| crystal | space group | case | functional | result | experimental value |
|---|---|---|---|---|---|
| As2BGa | P-4m2, No. 115 | +2.4% (001) biaxial strain | PBEsol | single-crystal elastic constant C33 156.4 GPa; single-crystal elastic constant C44 77.68 GPa; energy relative to the unstrained structure 10.23 meV atom⁻¹; average in-plane normal stress (+ tensile, − compressive) 3.794 GPa; isotropic Poisson ratio (VRH) 0.200; longitudinal wave velocity of the polycrystalline aggregate 5.714 km s⁻¹ | - |
| HgNa2O2 | I4/mmm, No. 139 | -4.5% (001) biaxial strain | PBEsol | single-crystal elastic constant C33 171.1 GPa; single-crystal elastic constant C44 12.65 GPa; energy relative to the unstrained structure 20.60 meV atom⁻¹; average in-plane normal stress (+ tensile, − compressive) -5.245 GPa; isotropic Poisson ratio (VRH) 0.320; longitudinal wave velocity of the polycrystalline aggregate 3.974 km s⁻¹ | - |
| rutile iridium(IV) oxide | - | under 6 GPa pressure | PBEsol | single-crystal elastic constant C33 714.1 GPa; single-crystal elastic constant C44 109.5 GPa; isotropic Poisson ratio (VRH) 0.364 | - |
| RbS2Y | R-3m, No. 166 | - | PBEsol | single-crystal elastic constant C33 83.52 GPa; single-crystal elastic constant C44 28.33 GPa; isotropic Poisson ratio (VRH) 0.243; longitudinal wave velocity of the polycrystalline aggregate 4.764 km s⁻¹; transverse wave speed cT in a polycrystalline solid 2.774 km s⁻¹; Debye temperature derived from elastic moduli 307.6 K | - |
| Al2Nb3W3 | R32, No. 155 | - | PBEsol | single-crystal elastic constant C33 317.4 GPa; single-crystal elastic constant C44 118.4 GPa; isotropic Poisson ratio (VRH) 0.300; longitudinal wave velocity of the polycrystalline aggregate 5.508 km s⁻¹; transverse wave speed cT in a polycrystalline solid 2.943 km s⁻¹; Debye temperature derived from elastic moduli 388.1 K | - |
| Ag2B2CY | I4/mmm, No. 139 | - | r2SCAN | single-crystal elastic constant C33 250.7 GPa; single-crystal elastic constant C44 34.01 GPa; direction-averaged Drude plasma frequency 4.920 eV; ħω_p,ab 4.963 eV; Drude plasma frequency for light polarized along c 4.834 eV; direction-averaged resistivity scaling figure of merit (ρ0λ) 15.13 10⁻¹⁶ Ω m² | - |
| KLaTe2 | R-3m, No. 166 | - | PBEsol | single-crystal elastic constant C33 37.23 GPa; single-crystal elastic constant C44 17.34 GPa; isotropic Poisson ratio (VRH) 0.259; longitudinal wave velocity of the polycrystalline aggregate 3.149 km s⁻¹; transverse wave speed cT in a polycrystalline solid 1.796 km s⁻¹; Debye temperature derived from elastic moduli 177.3 K | - |
| NiAl3 | P-6m2 | - | PBEsol | single-crystal elastic constant C33 197.6 GPa; single-crystal elastic constant C44 17.04 GPa; isotropic Poisson ratio (VRH) 0.386; longitudinal wave velocity of the polycrystalline aggregate 5.865 km s⁻¹; transverse wave speed cT in a polycrystalline solid 2.527 km s⁻¹; Debye temperature derived from elastic moduli 350.7 K | - |
| AlBN2 | P-4m2, No. 115 | - | PBEsol | single-crystal elastic constant C33 522.8 GPa; single-crystal elastic constant C44 202.9 GPa; isotropic Poisson ratio (VRH) 0.224; Vickers hardness (empirical model) 27.57 GPa; longitudinal wave velocity of the polycrystalline aggregate 12.28 km s⁻¹; transverse wave speed cT in a polycrystalline solid 7.322 km s⁻¹ | - |
| AlN2Sc | P3m1, No. 156 | +1.6% (0001) biaxial strain | PBEsol | single-crystal elastic constant C33 121.0 GPa; single-crystal elastic constant C44 89.77 GPa; energy relative to the unstrained structure 3.204 meV atom⁻¹; average in-plane normal stress (+ tensile, − compressive) 2.403 GPa; isotropic Poisson ratio (VRH) 0.333; longitudinal wave velocity of the polycrystalline aggregate 7.848 km s⁻¹ | - |
| Ni2B | I4/mcm | - | PBEsol | single-crystal elastic constant C33 403.6 GPa; single-crystal elastic constant C44 97.60 GPa; isotropic Poisson ratio (VRH) 0.322; longitudinal wave velocity of the polycrystalline aggregate 7.160 km s⁻¹; transverse wave speed cT in a polycrystalline solid 3.670 km s⁻¹; Debye temperature derived from elastic moduli 599.9 K | - |
| AlGaN2 | P4/mmm, No. 123 | - | PBEsol | single-crystal elastic constant C33 396.2 GPa; single-crystal elastic constant C44 254.0 GPa; isotropic Poisson ratio (VRH) 0.205; longitudinal wave velocity of the polycrystalline aggregate 9.182 km s⁻¹; transverse wave speed cT in a polycrystalline solid 5.596 km s⁻¹; Debye temperature derived from elastic moduli 888.8 K | - |
| soda niter (NaNO3) | - | - | PBEsol | single-crystal elastic constant C33 31.80 GPa; single-crystal elastic constant C44 14.56 GPa; isotropic Poisson ratio (VRH) 0.292; longitudinal wave velocity of the polycrystalline aggregate 4.567 km s⁻¹; transverse wave speed cT in a polycrystalline solid 2.475 km s⁻¹; Debye temperature derived from elastic moduli 355.1 K | C33 = 37.4 GPa (soda niter, single crystal, 298 K), C44 = 12 GPa (by ultrasonic pulse echo, on a single crystal), longitudinal speed of sound = 5.31 km/s (298 K) |
| mercuric hydride | P42/mnm, No. 136 | - | PBEsol | single-crystal elastic constant C33 23.36 GPa; single-crystal elastic constant C44 7.13 GPa; isotropic Poisson ratio (VRH) 0.299 | - |
| KO2Sc | R-3m, No. 166 | - | PBEsol | single-crystal elastic constant C33 205.2 GPa; single-crystal elastic constant C44 48.69 GPa; isotropic Poisson ratio (VRH) 0.239; longitudinal wave velocity of the polycrystalline aggregate 7.427 km s⁻¹; transverse wave speed cT in a polycrystalline solid 4.349 km s⁻¹; Debye temperature derived from elastic moduli 602.9 K | - |
| ruthenia | P42/mnm, No. 136 | - | PBEsol | single-crystal elastic constant C33 579.0 GPa; single-crystal elastic constant C44 115.5 GPa; isotropic Poisson ratio (VRH) 0.347 | - |
| hexagonal CdH2O2 | - | +2% (0001) biaxial strain | PBE+D3(BJ) | single-crystal elastic constant C33 50.92 GPa; single-crystal elastic constant C44 17.98 GPa; energy relative to the unstrained structure 3.303 meV atom⁻¹; average in-plane normal stress (+ tensile, − compressive) 2.767 GPa; isotropic Poisson ratio (VRH) 0.277 | - |
| scheelite-type calcium molybdenum oxide | I41/a, No. 88 | - | PBEsol | single-crystal elastic constant C33 126.8 GPa; single-crystal elastic constant C44 32.93 GPa; isotropic Poisson ratio (VRH) 0.306; longitudinal wave velocity of the polycrystalline aggregate 5.500 km s⁻¹; transverse wave speed cT in a polycrystalline solid 2.907 km s⁻¹; Debye temperature derived from elastic moduli 413.7 K | C33 = 126 GPa (single crystal, 293 K), C44 = 36.9 GPa (single crystal, 293 K), Poisson's ratio = 0.29, longitudinal speed of sound = 5.634 km/s (293 K, Hill average from single-crystal elastic constants), transverse speed of sound = 3.06 km/s (293 K, Hill average from single-crystal elastic constants), Debye temperature = 432.8 K (298 K, from elastic constants, Hill average from single-crystal elastic constants, ultrasonic pulse) |
| α-potassium acid fluoride | I4/mcm, No. 140 | - | PBEsol | single-crystal elastic constant C33 48.61 GPa; single-crystal elastic constant C44 11.19 GPa; isotropic Poisson ratio (VRH) 0.280; longitudinal wave velocity of the polycrystalline aggregate 4.489 km s⁻¹; transverse wave speed cT in a polycrystalline solid 2.480 km s⁻¹; Debye temperature derived from elastic moduli 347.5 K | - |
| GaInN2 | R3m, No. 160 | - | PBEsol | single-crystal elastic constant C33 318.2 GPa; single-crystal elastic constant C44 59.16 GPa; isotropic Poisson ratio (VRH) 0.304; Vickers hardness (empirical model) 10.57 GPa; longitudinal wave velocity of the polycrystalline aggregate 6.132 km s⁻¹; transverse wave speed cT in a polycrystalline solid 3.256 km s⁻¹ | - |
| Ti2WAl5 | P4/mmm | - | r2SCAN | single-crystal elastic constant C33 222.3 GPa; single-crystal elastic constant C44 103.9 GPa; isotropic Poisson ratio (VRH) 0.263 | - |
| wurtzite GaN | P63mc | -2% uniaxial strain along [0001] | PBEsol | single-crystal elastic constant C33 383.7 GPa; single-crystal elastic constant C44 93.94 GPa; energy relative to the unstrained structure 5.425 meV atom⁻¹; isotropic Poisson ratio (VRH) 0.274; longitudinal wave velocity of the polycrystalline aggregate 7.434 km s⁻¹; transverse wave speed cT in a polycrystalline solid 4.147 km s⁻¹ | unstrained GaN (P63mc): C44 = 105 GPa (298 K), Poisson's ratio = 0.183 (298 K), longitudinal speed of sound = 7.799 km/s (single crystal, average of measured single-crystal elastic constants), transverse speed of sound = 4.44 km/s (from the single-crystal elastic constants); unstrained GaN (wurtzite, P63mc): C33 = 381 GPa (single crystal, GaN substrate) |
| HfN4NbZr2 | I-4m2, No. 119 | - | r2SCAN | single-crystal elastic constant C33 599.6 GPa; single-crystal elastic constant C44 115.6 GPa; isotropic Poisson ratio (VRH) 0.265; longitudinal wave velocity of the polycrystalline aggregate 7.318 km s⁻¹; transverse wave speed cT in a polycrystalline solid 4.136 km s⁻¹; Debye temperature derived from elastic moduli 605.0 K | - |
| NiCuAl2 | P-6m2 | - | PBEsol | single-crystal elastic constant C33 286.8 GPa; single-crystal elastic constant C44 81.55 GPa; isotropic Poisson ratio (VRH) 0.284; longitudinal wave velocity of the polycrystalline aggregate 6.310 km s⁻¹; transverse wave speed cT in a polycrystalline solid 3.465 km s⁻¹; Debye temperature derived from elastic moduli 492.5 K | - |